DFT results

At the DFT-LDA level, Ge2 S5 Sc2 (space group P-3m1, trigonal) shows an elastic stiffness coefficient c13 of 26.00 GPa, an elastic stiffness coefficient c33 of 76.00 GPa and an elastic stiffness coefficient c44 of 19.40 GPa.
According to GGA-PBE, Ga2AlPAs2 (space group I-4m2) has an elastic stiffness coefficient c13 of 47.36 GPa, an elastic stiffness coefficient c33 of 109.0 GPa, an elastic stiffness coefficient c44 of 54.48 GPa, a ν (Hill average) of 0.236, a Vickers hardness H_V from an empirical formula of 6.558 GPa and a polycrystalline longitudinal sound velocity of 5.447 km s⁻¹.
According to r²SCAN, Al3 Ga1 In2 Sb6 (space group P3m1, trigonal) has an elastic stiffness coefficient c13 of 23.59 GPa, an elastic stiffness coefficient c33 of 110.0 GPa, an elastic stiffness coefficient c44 of 22.81 GPa, a ν (Hill average) of 0.264, a Vickers hardness H_V from an empirical formula of 4.284 GPa and a polycrystalline longitudinal sound velocity of 4.236 km s⁻¹.
At the GGA-PBEsol level, Al3AsSb2 (space group P3m1) shows an elastic stiffness coefficient c13 of 31.96 GPa, an elastic stiffness coefficient c33 of 113.8 GPa and an elastic stiffness coefficient c44 of 27.50 GPa.
According to GGA-PBEsol, TiCrC2 (space group P4/mmm) (remark: doubtful) has an elastic stiffness coefficient c13 of 140.1 GPa, an elastic stiffness coefficient c33 of 632.4 GPa, an elastic stiffness coefficient c44 of 182.8 GPa, a ν (Hill average) of 0.235, a polycrystalline longitudinal sound velocity of 9.900 km s⁻¹ and a v_t (polycrystal) of 5.824 km s⁻¹.
According to GGA-PBEsol, Co1 Ru1 Si2 (space group P4/mmm, tetragonal) has an elastic stiffness coefficient c13 of 167.1 GPa, an elastic stiffness coefficient c33 of 443.5 GPa, an elastic stiffness coefficient c44 of 78.22 GPa, a polarization-averaged intraband plasma energy of 4.484 eV, an ab-plane unscreened plasma frequency of 4.920 eV and a c-axis Drude plasma frequency of 3.451 eV.
At the GGA-PBE level, CaNi5 (space group P6/mmm) shows an elastic stiffness coefficient c13 of 82.29 GPa, an elastic stiffness coefficient c33 of 263.6 GPa, an elastic stiffness coefficient c44 of 67.58 GPa, a maximum local spin moment of 0.531 Bohr magnetons, a ν (Hill average) of 0.278 and a polycrystalline longitudinal sound velocity of 5.652 km s⁻¹.
At the r²SCAN level, B1 Ga1 N2 (space group P-4m2, tetragonal) shows an elastic stiffness coefficient c13 of 176.5 GPa, an elastic stiffness coefficient c33 of 525.6 GPa, an elastic stiffness coefficient c44 of 212.6 GPa, a ν (Hill average) of 0.222, a Vickers hardness H_V from an empirical formula of 27.59 GPa and a polycrystalline longitudinal sound velocity of 9.780 km s⁻¹.
At the PBE+D3(BJ) level, Sb1 Sc1 Se2 Te1 (space group R3m, rhombohedral) shows an elastic stiffness coefficient c13 of 19.12 GPa, an elastic stiffness coefficient c33 of 52.53 GPa, an elastic stiffness coefficient c44 of 19.87 GPa and a ν (Hill average) of 0.252.
At the GGA-PBEsol level, C6 Si5 Sn1 (space group P3m1, trigonal) shows an elastic stiffness coefficient c13 of 62.43 GPa, an elastic stiffness coefficient c33 of 498.7 GPa and an elastic stiffness coefficient c44 of 130.8 GPa.
At the GGA-PBE level, Ru2Ni (space group P-3m1) shows an elastic stiffness coefficient c13 of 120.3 GPa, an elastic stiffness coefficient c33 of 490.4 GPa, an elastic stiffness coefficient c44 of 106.7 GPa, a polarization-averaged intraband plasma energy of 7.249 eV, an ab-plane unscreened plasma frequency of 7.791 eV and a mean ρ_0 × λ over crystal directions of 4.450 10⁻¹⁶ Ω m².
According to GFN1-xTB (tight binding), Au1 Br6 Cu5 (space group P3m1, trigonal) has an elastic stiffness coefficient c13 of 39.81 GPa, an elastic stiffness coefficient c33 of 77.35 GPa and an elastic stiffness coefficient c44 of 8.37 GPa.
At the GGA-PBEsol level, Al3 As1 P2 (space group P3m1, trigonal) shows an elastic stiffness coefficient c13 of 43.71 GPa, an elastic stiffness coefficient c33 of 157.7 GPa, an elastic stiffness coefficient c44 of 38.37 GPa, a ν (Hill average) of 0.274, a Vickers hardness H_V from an empirical formula of 6.584 GPa and a polycrystalline longitudinal sound velocity of 7.022 km s⁻¹.
According to DFT-LDA, B2 N1 P1 (space group P-6m2, hexagonal) has an elastic stiffness coefficient c13 of 4.51 GPa, an elastic stiffness coefficient c33 of 33.42 GPa and an elastic stiffness coefficient c44 of 12.01 GPa.
According to GGA-PBEsol, Be1 Cd5 S3 Se3 (space group P3m1, trigonal) has an elastic stiffness coefficient c13 of 43.16 GPa, an elastic stiffness coefficient c33 of 107.6 GPa, an elastic stiffness coefficient c44 of 15.24 GPa, a ν (Hill average) of 0.365, a polycrystalline longitudinal sound velocity of 4.007 km s⁻¹ and a v_t (polycrystal) of 1.850 km s⁻¹.
At the GGA-PBEsol level, LaSc2S4I (space group P4/mmm) shows an elastic stiffness coefficient c13 of 34.10 GPa, an elastic stiffness coefficient c33 of 71.69 GPa, an elastic stiffness coefficient c44 of 5.98 GPa, a ν (Hill average) of 0.377, a polycrystalline longitudinal sound velocity of 4.665 km s⁻¹ and a v_t (polycrystal) of 2.072 km s⁻¹.
According to DFT-LDA, Ga1 In1 S2 (space group R3m, rhombohedral) has an elastic stiffness coefficient c13 of 17.33 GPa, an elastic stiffness coefficient c33 of 43.98 GPa, an elastic stiffness coefficient c44 of 14.18 GPa and a ν (Hill average) of 0.258.
According to GGA-PBE, Be1 Mg1 Se2 (space group P63mc, hexagonal) has an elastic stiffness coefficient c13 of 32.71 GPa, an elastic stiffness coefficient c33 of 124.0 GPa and an elastic stiffness coefficient c44 of 19.26 GPa.
According to GGA-PBEsol, As2 In3 Sb1 (space group P3m1, trigonal) (remark: doubtful) has an elastic stiffness coefficient c13 of 28.86 GPa, an elastic stiffness coefficient c33 of 94.62 GPa and an elastic stiffness coefficient c44 of 21.10 GPa.
At the GGA-PBEsol level, C2 Si1 Sn1 (space group P3m1, trigonal) shows an elastic stiffness coefficient c13 of 60.59 GPa, an elastic stiffness coefficient c33 of 419.8 GPa, an elastic stiffness coefficient c44 of 92.39 GPa, a ν (Hill average) of 0.218, a Vickers hardness H_V from an empirical formula of 17.76 GPa and a polycrystalline longitudinal sound velocity of 7.749 km s⁻¹.
At the r²SCAN+rVV10 level, 2H-WS2 (space group P63/mmc, hexagonal) shows an elastic stiffness coefficient c13 of 10.05 GPa, an elastic stiffness coefficient c33 of 48.82 GPa, an elastic stiffness coefficient c44 of 16.02 GPa and a ν (Hill average) of 0.211.
At the GGA-PBEsol level, Be2 S3 Se1 Zn2 (space group P3m1, trigonal) shows an elastic stiffness coefficient c13 of 44.32 GPa, an elastic stiffness coefficient c33 of 173.2 GPa, an elastic stiffness coefficient c44 of 37.16 GPa, a ν (Hill average) of 0.277, a polycrystalline longitudinal sound velocity of 6.011 km s⁻¹ and a v_t (polycrystal) of 3.336 km s⁻¹.
At the LDA+SOC level, 2H-WSe2 (space group P63/mmc, hexagonal) shows an elastic stiffness coefficient c13 of 12.41 GPa, an elastic stiffness coefficient c33 of 52.04 GPa, an elastic stiffness coefficient c44 of 20.89 GPa and a ν (Hill average) of 0.187. Experiment gives WSe2 (2H, P63/mmc) a C33 of 52.1 GPa (few layers, 300 K, Raman spectroscopy with linear chain analysis) and a C44 of 18.6 GPa (few layers, 300 K, Raman spectroscopy with linear chain analysis).
At the GGA-PBE level, AlYO3 (space group P3m1) shows an elastic stiffness coefficient c13 of 40.14 GPa, an elastic stiffness coefficient c33 of 49.05 GPa, an elastic stiffness coefficient c44 of 36.11 GPa, a ν (Hill average) of 0.262, a polycrystalline longitudinal sound velocity of 5.521 km s⁻¹ and a v_t (polycrystal) of 3.134 km s⁻¹. In the lab, AlYO3 (perovskite structure, Pnma) shows a longitudinal speed of sound of 8.12 km/s (polycrystal) and a transverse speed of sound of 4.57 km/s (polycrystal).
At the GFN1-xTB (tight binding) level, Ag5 Au1 Cl6 (space group R3, rhombohedral) shows an elastic stiffness coefficient c13 of 37.93 GPa, an elastic stiffness coefficient c33 of 57.15 GPa and an elastic stiffness coefficient c44 of 5.21 GPa.
At the GFN1-xTB (tight binding) level, C5 Si4 Sn1 (space group R3m, rhombohedral) shows an elastic stiffness coefficient c13 of 81.32 GPa, an elastic stiffness coefficient c33 of 421.2 GPa and an elastic stiffness coefficient c44 of 92.91 GPa.
According to GGA-PBE, Cd5 S5 Se1 Zn1 (space group P3m1, trigonal) has an elastic stiffness coefficient c13 of 36.79 GPa, an elastic stiffness coefficient c33 of 92.86 GPa, an elastic stiffness coefficient c44 of 15.73 GPa, a ν (Hill average) of 0.348, a polycrystalline longitudinal sound velocity of 4.049 km s⁻¹ and a v_t (polycrystal) of 1.954 km s⁻¹.
According to r²SCAN, ZrTiN2 (space group P4/mmm) has an elastic stiffness coefficient c13 of 117.7 GPa, an elastic stiffness coefficient c33 of 585.6 GPa, an elastic stiffness coefficient c44 of 143.2 GPa, a ν (Hill average) of 0.238, a polycrystalline longitudinal sound velocity of 8.883 km s⁻¹ and a v_t (polycrystal) of 5.207 km s⁻¹.
According to GGA-PBEsol, C4 Si3 Ti1 (space group P-4m2, tetragonal) has an elastic stiffness coefficient c13 of 138.3 GPa, an elastic stiffness coefficient c33 of 342.9 GPa, an elastic stiffness coefficient c44 of 74.87 GPa, a ν (Hill average) of 0.299, a polycrystalline longitudinal sound velocity of 9.854 km s⁻¹ and a v_t (polycrystal) of 5.272 km s⁻¹.
According to GGA-PBEsol, C2 Hf1 Ta1 (space group P4/mmm, tetragonal) has an elastic stiffness coefficient c13 of 118.6 GPa, an elastic stiffness coefficient c33 of 670.1 GPa, an elastic stiffness coefficient c44 of 189.1 GPa, a ν (Hill average) of 0.209, a polycrystalline longitudinal sound velocity of 6.534 km s⁻¹ and a v_t (polycrystal) of 3.965 km s⁻¹.
According to r²SCAN, Hg1 Te3 Zn2 (space group P63mc, hexagonal) has an elastic stiffness coefficient c13 of 26.66 GPa, an elastic stiffness coefficient c33 of 92.76 GPa, an elastic stiffness coefficient c44 of 16.55 GPa, a ν (Hill average) of 0.310, a polycrystalline longitudinal sound velocity of 3.344 km s⁻¹ and a v_t (polycrystal) of 1.754 km s⁻¹.
According to GGA-PBEsol, Al1 Ga3 In2 P6 (space group P3m1, trigonal) has an elastic stiffness coefficient c13 of 38.39 GPa, an elastic stiffness coefficient c33 of 168.7 GPa, an elastic stiffness coefficient c44 of 33.70 GPa, a ν (Hill average) of 0.271, a Vickers hardness H_V from an empirical formula of 6.309 GPa and a polycrystalline longitudinal sound velocity of 5.678 km s⁻¹.